DFT results

| Crystal | Space group | Case | Functional | Remark | Result | experiment |
|---|---|---|---|---|---|---|
| CuPd₆Nb | Amm2 | - | PET-OMat-S (machine-learned potential) | - | average volume per atom 15 Å³/atom | - |
| InRh₂Nb₂ | I4/mmm | - | MACE-MPA-0 (machine-learned potential) | - | lowest ω_opt(Γ) (< 0 if imaginary) 82.66 1/cm | - |
| KNaMnH6 | P4/nmm | - | PBEsol | - | longitudinal wave velocity of the polycrystalline aggregate 4.275 km s⁻¹; transverse elastic wave velocity in the polycrystal 2.404 km s⁻¹; θ_D from elastic constants 343.9 K | - |
| IrV₃N | Pm-3m | - | HSE06 | - | density of states N(E) averaged over approximately E_F ± 0.2 eV 0.529 states/eV per atom; Hill-averaged shear modulus G_H 100.2 GPa; E_VRH 271.1 GPa; C11 491.6 GPa; C12 212.4 GPa; C44 80.11 GPa | - |
| CdZnSe2 | P4/mmm | - | PBEsol | - | average volume per atom 21 Å³/atom | - |
| W₃Ni | Fm-3m | - | PBEsol | - | average volume per atom 15 Å³/atom | - |
| Zn₂Mg₄S₃Te₃ | P3m1 | at p = 3 GPa | r²SCANh | - | computed energy gap 2.6 eV | - |
| Ag2NiCu2Al5 | Cm | - | HSE06 | doubtful: it includes the strain energy of another functional's geometry | ΔH_f -0.2 eV per atom | - |
| C₇H₈N₄S | P2₁ | at p = 2 GPa | r²SCAN+D3(BJ) | - | average volume per atom 9 Å³/atom | C7H8N4S (P21) at ambient pressure: volume = 10.49 Å³/atom (296 K, diffraction) |
| PtSnSe3 | C2/m | +5.4% shear strain between [100] and [010] | MS0 | - | computed lowest direct bandgap 1.037 eV | - |
| rubidium oxide | Pnma | - | PET-OMAD-S (machine-learned potential) | - | Hill-averaged shear modulus G_H 8.86 GPa; E_VRH 23.07 GPa; VRH Poisson's ratio 0.302; longitudinal wave velocity of the polycrystalline aggregate 2.660 km s⁻¹; transverse elastic wave velocity in the polycrystal 1.417 km s⁻¹; θ_D from elastic constants 164.7 K | - |
| Co5NiTe8 | F-43m | - | r2SCAN | - | ΔH_f -0.1 eV per atom | - |
| C₄Br₄S₃ | P-1 | at p = 1 GPa | GLLB-SC | - | computed energy gap 2.7 eV | - |
| SnGa₂MgO₆ | P-3m1 | - | rev-vdW-DF2 | - | average volume per atom 12 Å³/atom | - |
| Sc₂SbS | R-3m | - | RPA@r²SCAN | - | ΔH_f -1.5 eV per atom | - |
| CoTi₃Hf₃SeS | P-6 | - | HSE06 | - | lowest ω_opt(Γ) (< 0 if imaginary) 105.2 1/cm | - |
| MgCrF5 | C2/c | spins 90° spiral | PBEsol | - | net magnetization 0.0 μB/atom | - |
| wurtzite copper hydride | - | - | HSE06 | - | computed energy gap 1.6 eV | - |
| Ni₇Ti₂ | C2/m | - | r2SCAN | - | mean Ti-site bond distance (CN = 16) 2.764 Å | - |
| ordered Ta₂V₃Ge₀.₅Si₀.₅ | P-3m1 | - | LDA | - | density of states N(E) averaged over approximately E_F ± 0.4 eV 1.076 states/eV per atom | - |
| SiO2 | C2/m | - | HSE06 | - | average volume per atom 19 Å³/atom | volume = 20.42 Å³/atom (diffraction) |
| ordered Rb₂MgSn₀.₅Si₀.₅ | Amm2 | - | PBEsol | - | bulk modulus K 14 GPa | - |
| ordered Ca₀.₅Sr₀.₅VO₃ | I-42m | at p = 4 GPa | optB88-vdW | - | average volume per atom 11 Å³/atom | - |
| CuPtRhTi | Pmmm | at p = 6 GPa | r2SCAN | - | d_max from Ti to its first coordination shell 2.775 Å; volumetric strain -2.483 % | - |